| crystal | space group | system | functional | remark | result | measured |
|---|---|---|---|---|---|---|
| Ga3P2As | I-4m2 | on the lattice of In3P2As | PBE0 | - | computed minimum direct energy gap 0.542 eV | - |
| perovskite KNiF3 | - | (001) plane strained biaxially by +1.5% | LDA+U | not the ground state; without LO-TO splitting | maximum zone-center phonon frequency (no LO-TO splitting) 517 1/cm | unstrained KNiF3 (Pm-3m): highest zone-centre phonon = 448 cm⁻¹ (at room temperature, by infrared reflectivity) |
| SbB3N4 | Amm2, No. 38 | - | rVV10 | - | N(E) within ~0.4 eV of EF 0.231 states/eV per atom | - |
| HfZr2S5Se | P3m1, No. 156 | - | PBE+D3(BJ) | - | volume per atom 22.1 A^3/atom | - |
| hafnium niobium oxide HfNbO4 | P-4m2, No. 115 | - | PET-OMAD-S (machine-learned potential) | - | volume per atom 10.6 A^3/atom | - |
| B3 AlP | - | - | PBE+D3(BJ) | - | GH 46.98 GPa; Hill-averaged Young's modulus 119.8 GPa; C11 130.4 GPa; C12 67.72 GPa; C44 61.63 GPa | - |
| 8H-ZnS | P63mc, No. 186 | -3% biaxial strain in (0001), no Poisson relaxation | HSE06@PBE | - | computed electronic band gap 3.40 eV | unstrained ZnS (8H, P63mc): band gap = 3.83 eV |
| ordered In0.75Al0.25P0.5As0.5 | Cm, No. 8 | - | HSE06@PBE | - | computed minimum direct energy gap 1.352 eV | - |
| strontium ruthenium chromium oxide Sr4RuCrO8 | Cmmm, No. 65 | - | PBE+U | - | net magnetization 0.00 μ_B/atom | - |
| RuSTe | Cm | -1% biaxial strain in the (001) plane | SevenNet-l3i5 (machine-learned potential) | - | volume per atom 20.6 A^3/atom | - |
| Ru-Pt compound Ru4Pt | I4/mmm, No. 139 | - | GGA-PBE | - | N(E) within ~0.2 eV of EF 0.975 states/eV per atom; Drude plasma energy ħω_p averaged over directions 7.316 eV; in-plane Drude plasma frequency 8.150 eV; ħω_p,c 5.265 eV; product of resistivity and electron mean free path, averaged over directions 5.554 10⁻¹⁶ Ω m²; basal-plane ρλ 4.405 10⁻¹⁶ Ω m² | - |
| Ru-Cu-Al compound RuCu3Al8 | C222, No. 21 | +2% biaxial strain in (010), no Poisson relaxation | DFT-LDA | - | N(E) within ~0.4 eV of EF 0.416 states/eV per atom; mean in-plane stress (negative in compression) 4.707 GPa | - |
| tantalum molybdenum carbide Ta4MoC5 | R-3m, No. 166 | - | PET-OMat-S (machine-learned potential) | - | lowest optical-branch frequency at the BZ center (negative for an imaginary mode) 70.12 1/cm | - |
| ordered AlP0.5Sb0.5 | P-4m2, No. 115 | - | GGA-PBE | - | ΔEf -0.33 eV per atom | - |
| ZnGeO3 | Pnma, No. 62 | - | r²SCAN | - | density 6.636 g cm⁻³; average nearest-neighbor distance 1.917 Å; a 5.083 Å; lattice parameter b 7.324 Å; lattice parameter c 5.002 Å; minimum distance from Zn to any other atom 2.018 Å | - |
| GeHf5N8 | Pm, No. 6 | - | GLLB-SC | doubtful | electron effective mass m* 0.45 m₀ | - |